First-principles data

r2SCAN gives CLu₅Se₄ (I4/m) a formation enthalpy of -1.66 eV/atom. PBEsol gives MnCo2Sn (Fm-3m) (+3% uniaxial strain along [110]) a density of states N(E) averaged over approximately EF ± 0.2 eV of 0.340 states/eV per atom, a Fermi velocity averaged over the Fermi surface of 5.215 10⁵ m/s, a near-EF spin polarization of 78.51 %, a largest atomic spin magnetic moment of 3.147 Bohr magnetons, an E_MCA (positive: easy axis, negative: easy plane) of 0.012 meV per atom and a magneto-crystalline anisotropy energy (MAE) per volume (positive values favour an easy axis) of 0.153 MJ/m³. In the lab, unstrained MnCo2Sn (L2_1, Fm-3m) shows an ordered moment of 3.6 μB (for Mn). r²SCAN+D3(BJ) gives SSeV (Cm) (ferromagnetic configuration) a largest atomic spin magnetic moment of 1.106 Bohr magnetons. DD-RSH-CAM predicts that Cl₂HgSSb₂Se (Cm) (under biaxial strain of +2% in the (100) plane, other dimensions fixed) has a theoretical minimum direct band gap of 2.307 eV. SCAN gives zirconium germanate (ZrGeO₄) (C2/m) a directional harmonic mean hole mass ⟨1/mh*⟩⁻¹ of 2.445 m_0. SevenNet-l3i5+D3(BJ) (machine-learned potential) gives delafossite copper indium oxide (-0.5% uniaxial strain parallel to [11̄00]) an energy difference ΔE with respect to the unstrained lattice of 0.123 meV per atom and a longitudinal stress in uniaxial tension (+) or compression (−) of -0.565 GPa. PBEsol predicts that trigonal barium disilicide (+0.75% (112̄0) biaxial strain) has a V/N of 24.7 Å³/atom. Experimentally, unstrained BaSi2 (P-3m1) has a volume of 25.20 Å³/atom (diffraction). PBEsol predicts that Co₂InMnN (P4/mmm) (-0.8% uniaxial strain parallel to [001]) has a lattice parameter a of 3.840 angstrom, a unit-cell parameter c of 3.770 angstrom, a calculated density of 9.010 g cm⁻³, an average distance from each atom to its closest neighbor of 2.060 angstrom, a smallest first-neighbour distance of nitrogen of 1.885 angstrom and a d_max from N to its first coordination shell of 1.920 angstrom. MGGAC predicts that HfO₆Pb₂Ti (P4/mmm) has a theoretical E_gap of 1.96 eV. TM gives C₃OSn₄ (R3̄m) (remark: doubtful: it includes the strain energy of another functional's geometry) a formation enthalpy of 0.50 eV/atom. HSE06+D3 gives C5H3BrN2O2 (P1) (at 4 GPa) a V/N of 10.2 Å³/atom. r2SCAN predicts that AsBGaP (R3m) (+1.2% (0001) biaxial strain) has a V/N of 17.3 Å³/atom. HSE06 gives CuFe₃NiPt (Pmm2) (at 2.5 gigapascals) a net spin moment of 1.78 μB per atom. LDA gives C₆H₈N₃O₅Re (P1̄) (remark: doubtful) an electron effective mass m* of 5.22 m_0. HSE06 gives MnPd2 (Cmcm) (remark: not the ground state) a density of states N(E) averaged over approximately EF ± 0.2 eV of 0.296 states/eV per atom, a near-EF spin polarization of -17.02 % and a largest atomic spin magnetic moment of 4.467 Bohr magnetons. Measurements on MnPd2 (orthorhombic, Pnma) find an ordered moment of 4 μB (powder, for Mn, sample with 32 at% Mn, neutron diffraction). LDA predicts that CoRuW (P6₃/mmc) has a density of states N(E) averaged over approximately EF ± 0.2 eV of 0.570 states/eV per atom.